DFT results

Q: What does PBE give for KVSe2 (No. 160) (remark: doubtful: it includes the strain energy of another functional's geometry)?
A: The formation energy from the elements is -0.86 eV per atom.

Task: estimate the r2SCAN result for calcium zirconate (CaZrO3) (No. 99) (remark: doubtful: it includes the strain energy of another functional's geometry).
Answer: formation energy from the elements -3.51 eV per atom
As measured, CaZrO3 (Pnma) has a formation enthalpy of -1767 kJ/mol (298 K, Kubaschewski's thermochemical tables).

Q: What does PBE+D3 give for Li4PH (I41/a)?
A: The formation energy from the elements is -0.59 eV per atom.

Q: What does PBEsol give for Zr3TiO8 (No. 38)?
A: The formation energy from the elements is -3.39 eV per atom.

Task: estimate the optB88-vdW result for Zn5Sn (No. 155) (remark: doubtful: it includes the strain energy of another functional's geometry).
Answer: formation energy from the elements 0.11 eV per atom

Q: What does PBE give for SnS2 (I-42d) (remark: doubtful: it includes the strain energy of another functional's geometry)?
A: The formation energy from the elements is -0.29 eV per atom.
In experiments on SnS2 (berndtite, P-3m1), the formation enthalpy is -36.7 kcal/mol, or -0.53 eV/atom.

Task: estimate the r2SCAN result for Cd3MgS2Se2 (No. 35).
Answer: formation energy from the elements -0.98 eV per atom

Task: estimate the SCAN result for FeCoB2 (P21/m) (remark: doubtful: it includes the strain energy of another functional's geometry).
Answer: formation energy from the elements -0.27 eV per atom